DFT results

Within PET-OMat-S+D3(BJ) (machine-learned potential), In3GaTe2Se2 (Cm) is found to have an atomic volume of 31 Å³ per atom.
Within GGA-PBE, a ZnPtAs2(11-20) slab (R3m) (8.2 Å film) is found to have an average DOS within approximately ±0.2 eV of the Fermi level of 0.336 states/eV per atom.
Within LDA, a beta-Si3N4(0001) slab (4.4 Å film) (remark: doubtful: it includes the strain energy of another functional's geometry) is found to have a surface formation energy of 3.4 J/m^2. Experimentally, Si3N4 (phase not stated) has a mean surface energy of 1.8 J/m² (clean powder).
Within MACE-MPA-0 (machine-learned potential), β-Sn (I41/amd) is found to have an atomic volume of 28 Å³ per atom. Experiment gives it a volume of 27.05 Å³/atom (diffraction).
Nb2CN (C2/m) was studied in PET-OMat-S (machine-learned potential), where its enthalpy of formation equals -0.8 eV per atom.
LiAgCl2 (Pmmn) was studied in GGA-PBE, where its enthalpy of formation equals -1.2 eV per atom.
Within PET-OMat-S+D3(BJ) (machine-learned potential), MgZn4SSe4 (R3m) is found to have an enthalpy of formation of -0.8 eV per atom.
Na4Br3F (Pm-3m) was studied in PET-MAD-S 1.6 (machine-learned potential), where its Debye temperature from elastic constants equals 248.4 K.
Within r²SCAN, a two-dimensional structure of TaMo3Se5S3 (remark: doubtful) is found to have an average DOS within approximately ±0.4 eV of the Fermi level of 0.350 states/eV per atom.
A neutral tellurium monovacancy (VTe) (site 4 of 6) in Cd2ZnTe3 (P3m1) (36-atom cell) was studied in HSE06@PBE, where its theoretical maximum bandgap in the neighbourhood of the Fermi energy equals 1.360 eV and its theoretical occupied-unoccupied gap equals 1.360 eV.
Ta substituting for W in a sheet of WMoSe4 (1 in 6) was studied in GGA-PBE, where its WF equals 5.3 eV.
Within PBE+D3(BJ), Br substituting for Se (site 2 of 4) in WHf3Se8 (Pmm2) (1 in 16) is found to have an average DOS within approximately ±0.4 eV of the Fermi level of 0.503 states/eV per atom.
The (100) surface of rutile TiO2 (P42/mnm) (11.5 Å film) was studied in LDA, where its surface formation energy equals 1.2 J/m^2. In experiments on TiO2 (rutile, P42/mnm), the mean surface energy is 2.2 J/m² (calorimetry).
A neutral tantalum monovacancy (VTa) in rocksalt TaC (Fm-3m) (32-atom cell) was studied in GGA-PBE, where its average DOS within approximately ±0.4 eV of the Fermi level equals 0.318 states/eV per atom.
Within GGA-PBEsol, a CuO(101) slab (P42/mmc) (7.6 Å film) is found to have an average DOS within approximately ±0.2 eV of the Fermi level of 0.688 states/eV per atom.
a Sr4As2O(100) slab (I4/mmm) (9.6 Å film) was studied in HSE06@PBE, where its electron affinity equals 2.0 eV.
Within vdW-DF, a neutral sulfur monovacancy (VS) in CuInSSe (R3m) (28-atom cell, from the pure elements) (remark: doubtful: it includes the strain energy of another functional's geometry) is found to have a formation energy E_f of 1.0 eV.
A neutral silicon antisite on the rhodium site (SiRh) in ThRhSi3 (I4mm) (25-atom cell) was studied in r²SCAN+SOC, where its average DOS within approximately ±0.4 eV of the Fermi level equals 0.424 states/eV per atom.
Within PET-OMat-S (machine-learned potential), a titanium-on-indium substitution (TiIn) in delafossite CuInO2 (1 in 7) is found to have a ΔE_sub of -3.0 eV.
N substituting for O (site 3 of 3) in SiO2 (Ima2) (4.17% N) was studied in GGA-PBEsol, where its M_tot per cell equals 1 μ_B and its maximum local spin moment equals 0.500 μ_B.
A neutral mercury antisite on the cadmium site (HgCd) (site 2 of 2) in Cd2HgZnTe4 (P3m1) (32-atom cell, from the pure elements) was studied in LDA (remark: doubtful: it includes the strain energy of another functional's geometry), where its formation energy E_f equals 0.5 eV.
A thin film exposing the (010) face of AlBN2 (about 10 Å thick (on the ordered crystal's own axes)) was studied in HSE, where its theoretical band gap equals 3.2 eV.
Within LDA, a gallium-on-iron substitution (GaFe) (site 6 of 6) in Fe6CoPdNi2 (P4mm) (16.7% Ga) is found to have an average DOS within approximately ±0.4 eV of the Fermi level of 0.954 states/eV per atom, a spin polarization near the Fermi level of -51.09 %, a M_tot per cell of 15.88 μ_B and a maximum local spin moment of 2.750 μ_B.
Within LDA, the (101) surface of TlInSe2 (I4/mcm) (7.6 Å film) is found to have an electron affinity of 3.9 eV.